DFT results

hexagonal TiNb2CN2 (P-6m2) / SevenNet-0 (machine-learned potential) / bulk modulus: 291 GPa
TiSiRu2 (P4/mmm) / PET-OMAD-S (machine-learned potential) / bulk modulus: 243 GPa
cubic In4Sb3As (P-43m) / DFT-PBEsol / bulk modulus: 45 GPa
hexagonal NaSnAs (P63mc) / DFT-PBEsol / bulk modulus: 29 GPa
trigonal TiSiC2 (P3m1), under uniaxial strain of +1% in the [1-100] direction / DFT-PBEsol / bulk modulus: 175 GPa
Mg4Ag4Bi3Sb (P-43m) / DFT-PBEsol / bulk modulus: 61 GPa
YScN2 (P4/mmm) / DFT-PBEsol / bulk modulus: 186 GPa
tetragonal TiHfCN (P4/mmm) / SevenNet-0 (machine-learned potential) / bulk modulus: 271 GPa
tetragonal ScAlN2 (P4/nmm), ε_biax = +0.8% in the (001) plane / DFT-PBEsol / bulk modulus: 213 GPa
hexagonal Li3P (P63/mmc), ε_biax = -1% in the (11-20) plane / DFT-PBEsol / bulk modulus: 44 GPa; vs observed: Li3P (hexagonal Na3As-type, P63/mmc): bulk modulus = 30 GPa (powder, 300 K, XRD pressure-volume data)
hexagonal Hf3MoN4 (P-6m2) / SevenNet-0 (machine-learned potential) / bulk modulus: 264 GPa
AlB2-type NbB2 (P6/mmm), under 4 GPa / PET-OMAD-S (machine-learned potential) / bulk modulus: 260 GPa
rhombohedral Ca3Ga3SnGe2H3 (R3) / PET-OMAD-S (machine-learned potential) / bulk modulus: 51 GPa
trigonal BaAlSiH (P3m1) / PET-OMAD-S (machine-learned potential) / bulk modulus: 49 GPa
Heusler YPd2Pb (Fm-3m) / DFT-PBEsol / bulk modulus: 111 GPa
zinc-blende LiI / DFT-PBEsol / bulk modulus: 16 GPa; vs observed: LiI (Fm-3m): bulk modulus = 17.1 GPa (ultrasonics)
zinc-blende GeC / PET-OMAD-S (machine-learned potential) / bulk modulus: 177 GPa
rhombohedral WVC2 (R3m) / DFT-PBEsol / bulk modulus: 241 GPa
HfRuPtSi2 (I-4m2) / PET-OMat-S (machine-learned potential) / bulk modulus: 197 GPa
cubic Ba3MgS4 (Pm-3m) / DFT-PBE / bulk modulus: 45 GPa
trigonal TaRuCN (P3m1) / DFT-PBEsol / bulk modulus: 242 GPa
cubic YRh3C (Pm-3m) / PET-OMAD-S (machine-learned potential) / bulk modulus: 205 GPa
monoclinic CuAl5 (P2/m) / MACE-MPA-0 (machine-learned potential) / bulk modulus: 85 GPa
cubic Ti3AlC (Pm-3m) / DFT-PBEsol / bulk modulus: 163 GPa; vs observed: bulk modulus = 140.4 GPa (powder)